Task: estimate the DFT-PBEsol result for Ag2CoSn (P4/nmm) (under +2.4% shear between [001] and [110]).
Answer: mean density of states in a window of roughly ±0.2 eV centred on E_F 0.469 states/eV per atom, elastic strain energy 0.914 meV atom⁻¹ and τ_shear 0.829 GPa

Task: estimate the PET-OMat-S (machine-learned potential) result for RuCoNiSi6 (P3m1).
Answer: mean atomic volume 13.8 Å³/atom

Task: estimate the DFT (LDA) result for AsF5 (I4/m) (ε_biax = +1% in the (001) plane).
Answer: mean atomic volume 11.7 Å³/atom
In the lab, unstrained AsF5 (P63/mmc) shows a volume of 15.42 Å³/atom (diffraction).

Task: estimate the DFT-r2SCAN result for TiNbCu2 (Pmm2) (under an applied pressure of 8 GPa).
Answer: mean density of states in a window of roughly ±0.2 eV centred on E_F 0.645 states/eV per atom and average electron speed at the Fermi level 4.142 10⁵ m/s

Q: What does PET-OMat-S (machine-learned potential) give for Mn4Sn2CN (P-3m1)?
A: The bulk modulus B is 131 GPa.

Q: What does DFT-PBE give for K2Na2PBr (P4mm)?
A: The single-crystal elastic constant C33 is 20.51 GPa, the single-crystal elastic constant C44 is 6.14 GPa, the isotropic Poisson ratio (VRH) is 0.289, the longitudinal sound velocity v_l (polycrystalline) is 3.479 km/s, the aggregate shear-wave velocity V_S is 1.896 km/s and the Debye temperature from elastic constants is 199.0 K.

Task: estimate the PBE+D3(BJ) result for LuGaSn (Imma).
Answer: mean density of states in a window of roughly ±0.2 eV centred on E_F 0.489 states/eV per atom

Task: estimate the HSE06@PBE result for InGaS2 (R3m) (on the lattice of InGaSe2).
Answer: theoretical E_g 1.02 eV

Q: What does SevenNet-0 (machine-learned potential) give for RuPtNi2Al4 (R-3m)?
A: The single-crystal elastic constant C44 is 27.82 GPa, the isotropic Poisson ratio (VRH) is 0.415, the longitudinal sound velocity v_l (polycrystalline) is 5.174 km/s, the aggregate shear-wave velocity V_S is 1.970 km/s and the Debye temperature from elastic constants is 282.3 K.

Q: What does MS2 give for LuFe6Ge3Si3 (P-6m2)?
A: The mean density of states in a window of roughly ±0.4 eV centred on E_F is 0.519 states/eV per atom, the DOS spin polarization near E_F is -28.68 % and the largest single-site spin moment (m_max) is 1.424 Bohr magnetons.

Q: What does DFT-PBE give for AuGaAl (F-43m) (+4.5% biaxial strain in the (001) plane, other dimensions held)?
A: The mean density of states in a window of roughly ±0.2 eV centred on E_F is 0.331 states/eV per atom and the average electron speed at the Fermi level is 10.11 10⁵ m/s.

Task: estimate the DFT-r2SCAN result for Mo5B6 (Cmmm).
Answer: crystallographic density D_x 8.347 g/cc, mean nearest-neighbour (NN) spacing 2.046 Å, unit cell dimension a 3.078 Å, lattice constant b 22.37 Å, c 3.147 Å and mean radius of the first coordination shell around the molybdenum site 2.358 Å

Q: What does SevenNet-0 (machine-learned potential) give for Zr3NbC4 (R-3m) (+2.4% uniaxial strain along [1-100])?
A: The elastic strain energy is 7.362 meV atom⁻¹ and the σ (uniaxial, tension positive) is 7.830 GPa.

Q: What does DFT-r2SCAN give for ordered Hf0.25Zr0.25Ti0.5O2 (I-4m2)?
A: The hole conductivity effective mass (directional harmonic mean) is 3.485 mₑ.

Task: estimate the MACE-MPA-0 (machine-learned potential) result for CrMoO6 (P4/mmm).
Answer: G_H 83.74 GPa, modulus of elasticity (Hill average) 209.7 GPa, single-crystal elastic constant C11 389.8 GPa, single-crystal elastic constant C12 41.52 GPa, single-crystal elastic constant C13 23.80 GPa and single-crystal elastic constant C33 318.0 GPa

Task: estimate the GFN1-xTB (tight binding) result for brookite TiO2 (Pbca) ([001] axis strained uniaxially by -1%) (remark: doubtful).
Answer: electron effective mass 2.79 mₑ
In experiments on unstrained TiO2 (anatase, I41/amd), the electron mass is 1 m_e (single crystal).

Q: What does MACE-MPA-0 (machine-learned potential) give for rock-salt YSe (Fm-3m) (-3% biaxial strain in the (001) plane, other dimensions held)?
A: The elastic strain energy is 31.61 meV atom⁻¹ and the average of the two in-plane principal stresses (tension taken as positive) is -7.654 GPa.

Task: estimate the SCAN result for Ag2In2SnSb (P-4m2).
Answer: theoretical E_g 0.00 eV

Task: estimate the DFT-r2SCAN result for CaCdF4 (Cmmm) (remark: doubtful).
Answer: hole conductivity effective mass (directional harmonic mean) 2.442 mₑ

Task: estimate the SCAN result for ordered Sn0.25Ge0.25Si0.5O2 (Pmmm) (remark: doubtful: it includes the strain energy of another functional's geometry).
Answer: formation energy from the elements -2.24 eV/atom

Task: estimate the B3LYP result for SiO2 (Fd-3m) ([001] axis strained by +2.4%, remaining dimensions unchanged).
Answer: theoretical E_g 7.23 eV
Measurements on unstrained SiO2 (phase not stated) find a band gap of 8.8 eV (approximate value).

Q: What does DFT-PBEsol give for δ-Pd2Al3 (ε_biax = +1.5% in the (11-20) plane)?
A: The mean atomic volume is 16.1 Å³/atom.

Q: What does PBE+D3(BJ) give for LiOH (P4/nmm) (ε_biax = +2% in the (001) plane)?
A: The electron effective mass is 0.67 mₑ.

Task: estimate the PET-MAD-S 1.6 (machine-learned potential) result for AgSnF6 (P-1).
Answer: mean atomic volume 14.6 Å³/atom
Experiment gives AgSnF6 (P-1) a volume of 14.73 Å³/atom (diffraction).

Task: estimate the HSE06+D3(BJ) result for rutile GeO2 ([110] axis strained uniaxially by +1.5%).
Answer: theoretical smallest valence-to-conduction band gap at the same k-point 2.989 eV
In the lab, unstrained GeO2 (rutile, P42/mnm) shows a band gap of 4.68 eV.

Task: estimate the PW91 result for ordered Sn0.125Ge0.875 (Cm) (under +6.75% shear between [010] and [100]).
Answer: mean density of states in a window of roughly ±0.2 eV centred on E_F 0.057 states/eV per atom

Q: What does DFT-HSE06 give for a sheet of ZrSn3S8?
A: The E_vac − E_CBM is 5.66 eV.

Q: What does DFT-PBE give for wurtzite AlSb (P63mc) (+1% biaxial strain in the (11-20) plane, other dimensions held) (remark: without LO-TO splitting)?
A: The highest-frequency Γ mode without LO–TO splitting is 303 cm^-1.
Experimentally, unstrained AlSb (F-43m) has a highest zone-centre phonon of 319 cm⁻¹ (infrared reststrahlen reflectivity).

Task: estimate the DFT-PBE result for a sheet of BiIn2SbTe6 (uniaxially strained by +2% along a shortest lattice vector).
Answer: in-plane strain perpendicular to the loading direction -1.002 %

Task: estimate the PW91 result for InAlO3 (R-3c).
Answer: hole conductivity effective mass (directional harmonic mean) 2.099 mₑ, G_H 94.93 GPa, modulus of elasticity (Hill average) 242.7 GPa, single-crystal elastic constant C11 347.6 GPa and single-crystal elastic constant C12 174.6 GPa

Task: estimate the DFT-r2SCAN result for CuIn (P-3m1) (on the lattice of AuIn).
Answer: mean nearest-neighbour (NN) spacing 2.622 Å and mean distance between the copper site and the 6 closest atoms 2.622 Å

Task: estimate the DFT-r2SCAN result for Sc2InAlN4 (Pmmm) (remark: doubtful: it includes the strain energy of another functional's geometry).
Answer: formation energy from the elements -1.31 eV/atom